Computed values

compound, symmetry, case, functional, remark, result, lab value
Pb2BiVO6, P4/mmm, -, HSE06 hybrid DFT, not the ground state, largest single-site spin moment (m_max) 1.012 μ_B, -
beta-manganese(II) pyrovanadate, C2/m, +1% equibiaxial strain in (100), PBE+U, -, largest single-site spin moment (m_max) 4.643 μ_B; strain-induced change in total energy 0.822 meV per atom; mean in-plane stress σ_∥ (positive = tensile) 0.979 GPa, "unstrained Mn2V2O7 (alpha, triclinic, P-1): ordered moment 5.19 μB (single crystal, for Mn, 4 K, single-crystal neutron diffraction refinement)"
LaGdO2Se, P3m1, -, DFT (PBE), -, largest single-site spin moment (m_max) 6.771 μ_B, -
TlMnO2F2, C2/c, -, PBE+U, -, largest single-site spin moment (m_max) 3.900 μ_B, -
Mn5Zn5B2, C2, -, DFT (PBE), -, largest single-site spin moment (m_max) 3.340 μ_B, -
NbCr5B3, Pmma, -, DFT (PBE), -, largest single-site spin moment (m_max) 0.000 μ_B, -
LiCrPBr, P3m1, +3% equibiaxial strain in (0001), DFT (PBE), -, largest single-site spin moment (m_max) 2.801 μ_B, -
IrNiSi, Pnma, -, DFT (PBE), -, largest single-site spin moment (m_max) 0.000 μ_B, -
BaNb2V2O11, R-3m, -, r2SCAN meta-GGA, -, largest single-site spin moment (m_max) 0.000 μ_B, -
Rb2EuIn7, Cmcm, -, PBE+U, -, largest single-site spin moment (m_max) 6.760 μ_B, -
ilmenite-type SnMnO3, -, under 7.5 GPa, PBE0, -, largest single-site spin moment (m_max) 4.544 μ_B, -
BaMn3Sn6, Cmcm, -, DFT (PBE), -, largest single-site spin moment (m_max) 2.580 μ_B, -